First-principles data

Task: estimate the DFT (PBEsol) result for a (11-20)-oriented surface of SnGe$_{4}$Si (space group P3m1, trigonal) (4.1 Å thick hydrogen-passivated film).
Answer: z$_{max}$ − z$_{min}$ of the non-H nuclei in the slab 2.211 Å and minimum pair distance r$_{min}$ (H atoms omitted) 2.389 Å

Q: What does HSE06@PBE give for Sb2SeTe2 (space group R3m)?
A: The calculated minimum direct band gap is 0.238 eV.
In experiments on Sb2SeTe2 (alloy, R-3m), the band gap is 0.24 eV (300 K, infrared transmission).

Q: What does DFT (r2SCAN) give for Li2SiO3 (space group Cmc21)?
A: The a-axis length is 9.352 Å, the b is 5.364 Å and the c is 4.664 Å.
Experiment gives it a = 9.36, b = 5.395, c = 4.675 Å (diffraction, on the paper's own axes).

Task: estimate the DFT (LDA) result for the neutral hydrogen interstitial ($\mathrm{H_{i}}$) in orthorhombic CrB (24 atoms per supercell).
Answer: DOS within ~0.4 eV of E$_{F}$ 0.682 states/eV per atom

Q: What does TPSS give for a (001)-oriented surface of low cristobalite (SiO$_{2}$) (8.9-Å-thick slab)?
A: The VBM depth below vacuum is 8.1 eV.
Experiment gives SiO2 (amorphous) an ionisation energy of 9.4 eV.

Task: estimate the DFT (PBEsol) result for a (11-20)-oriented surface of FeCo$_{2}$ (space group P-3m1, trigonal) (3.7-Å-thick slab) (remark: doubtful).
Answer: DOS within ~0.2 eV of E$_{F}$ 1.168 states/eV per atom and near-E$_{F}$ spin polarization -67.38 %

Task: estimate the MACE-MPA-0 (machine-learned potential) result for GaAl$_{4}$Sb$_{5}$ (space group R3m, rhombohedral).
Answer: formation energy from the elements -0.2 eV/atom

Q: What does MACE-MPA-0 (machine-learned potential) give for TiMoN2 (space group P-3m1)?
A: The stiffness matrix element C44 is 136.7 GPa, the Hill-averaged Poisson ratio is 0.302, the longitudinal sound speed in the polycrystalline material is 8.977 km/s, the aggregate shear-wave velocity V$_{S}$ is 4.784 km/s and the Debye temperature (elastic) is 740.8 K.

Task: estimate the DFT (PBEsol) result for a (111)-oriented surface of L12 Co$_{3}$Pt (4.2-Å-thick slab).
Answer: DOS within ~0.2 eV of E$_{F}$ 1.039 states/eV per atom, near-E$_{F}$ spin polarization -69.20 % and largest single-site spin moment (m$_{max}$) 1.772 μ_B

Q: What does DFT (LDA) give for a sheet of WMoO6 (space group Pmn21) (1 layer) (remark: doubtful: it includes the strain energy of another functional's geometry)?
A: The formation energy from the elements is -2.3 eV/atom.

Q: What does DFT (PBEsol) give for a neutral sulfur monovacancy (VS) (6-fold site) in AgCrS$_{2}$ (space group R3m, rhombohedral) (28 atoms per supercell)?
A: The total magnetic moment per cell is 21 μ_B and the largest single-site spin moment (m$_{max}$) is 2.902 μ_B.

Q: What does RPBE give for the (001) surface of monoclinic ZrO2 (space group P21/c) (10.4 Å film)?
A: The VBM depth below vacuum is 6.6 eV.

Task: estimate the WC result for AlNbN$_{2}$Br$_{2}$ (space group Pm, monoclinic).
Answer: calculated minimum direct band gap 1.901 eV

Q: What does PBE+D3 give for a (11-20)-oriented surface of 2H-SiC (space group P6$_{3}$mc, hexagonal) (7.7 Å thick hydrogen-passivated film)?
A: The electron affinity is 2.1 eV.

Q: What does rigid-ion Morse (force field) give for Ba2TiZrO6 (space group P4/mmm)?
A: The volume is 14 A^3/atom.

Q: What does MS2 give for a lead atom occupying a bismuth lattice site (PbBi) in Bi$_{2}$O$_{2}$Se (space group I4/mmm, tetragonal) (doped with 25% lead)?
A: The calculated largest eigenvalue gap in the neighborhood of the Fermi level is 0.664 eV and the calculated occupied-unoccupied gap is 0.000 eV.

Task: estimate the DFT (PBEsol) result for a neutral cadmium monovacancy (VCd) (site 2 of 3) in CdZnO$_{2}$ (space group P3m1, trigonal) (36-atom cell, chemical potentials of the pure elements).
Answer: E$_{form}$ 4.8 eV

Q: What does r2SCAN+D3(BJ)-ATM give for a free-standing 2D crystal of YLuCl$_{6}$ (space group C2, monoclinic) (layer number N = 1)?
A: The cleavage energy E$_{cl}$ is 0.1 J/m².

Task: estimate the DFT (r2SCAN) result for Al3InSb3N (space group R3m).
Answer: mass density 4.864 g/cm³, mean nearest-neighbour distance 2.279 Å, a-axis length 8.181 Å, c 10.16 Å, average distance from In to the nearest atom 2.417 Å and average distance from Al to the nearest atom 1.961 Å

Q: What does MACE-MPA-0 (machine-learned potential) give for a neutral arsenic-on-antimony antisite defect (AsSb) in SbAs$_{4}$ (space group C2/m, monoclinic) (antimony-rich, 30 atoms/cell) (remark: doubtful: it relaxed to a cell whose proportions differ from the given one's by over 8%)?
A: The E$_{form}$ is 0.0 eV.

Q: What does MACE-MPA-0+D3(BJ) (machine-learned potential) give for HfZrBr$_{4}$Cl$_{4}$ (space group P2, monoclinic)?
A: The incompressibility is 13 GPa.

Q: What does DFT (PBEsol) give for a film, in (001) orientation, of SnGeO$_{4}$ (thickness ≈ 8 Å, indexed as {101} in the underlying tetragonal cell, S substituted for the outermost O)?
A: The calculated band gap is 0.5 eV.

Task: estimate the DFT (PBE) result for VSiC2 (space group R3m).
Answer: DOS within ~0.2 eV of E$_{F}$ 0.520 states/eV per atom and avg. Fermi velocity v$_{F}$ 2.612 10⁵ m/s

Task: estimate the DFT (r2SCAN) result for a (111)-oriented surface of Si-I (12.6 Å thick hydrogen-passivated film).
Answer: calculated minimum direct band gap 1.997 eV
In the lab, bulk Si (Fd-3m) shows a smallest direct gap of 3.4 eV (298 K, at Γ).

Q: What does PET-OMAD-S (machine-learned potential) give for a niobium atom occupying a tungsten lattice site (NbW) in double perovskite Ba$_{2}$MgWO$_{6}$ (1 of 4 replaced)?
A: The substitution energy is -0.5 eV.

Q: What does DFT (PBE) give for TiCoCuAl (space group P4mm, tetragonal)?
A: The DOS within ~0.2 eV of E$_{F}$ is 0.704 states/eV per atom and the avg. Fermi velocity v$_{F}$ is 2.994 10⁵ m/s.

Task: estimate the revPBE result for a (100)-oriented surface of Ga$_{2}$AlNP$_{2}$ (space group Imm2, orthorhombic) (7.3-Å-thick slab).
Answer: VBM depth below vacuum 5.0 eV

Q: What does DFT (PBEsol) give for a film, in (111) orientation, of Ir (≈11 Å thick, Ir → Ru substitution at the outermost Ir sites)?
A: The E$_{vac}$ − E$_{F}$ is 5.2 eV.

Task: estimate the PBE0@PBE result for BaPbS$_{2}$O$_{8}$ (space group Pmc2$_{1}$, orthorhombic).
Answer: calculated largest eigenvalue gap in the neighborhood of the Fermi level 6.657 eV and calculated occupied-unoccupied gap 6.657 eV

Task: estimate the DFT (PBEsol) result for a (100)-oriented surface of TiIrSi$_{2}$ (space group Pmn2$_{1}$, orthorhombic) (7.9-Å-thick slab).
Answer: DOS within ~0.2 eV of E$_{F}$ 0.585 states/eV per atom

Q: What does DFT (PBEsol) give for the neutral lithium interstitial ($\mathrm{Li_{i}}$) in GaAlS$_{3}$ (space group P-1, triclinic) (30 atoms per supercell)?
A: The largest atomic shift in the host crystal is 1.585 Å.

Task: estimate the DFT (PBE) result for a (10-11)-oriented surface of SrAl$_{2}$Si$_{2}$ (space group P-3m1, trigonal) (13.1-Å-thick slab).
Answer: E$_{vac}$ − E$_{F}$ 4.1 eV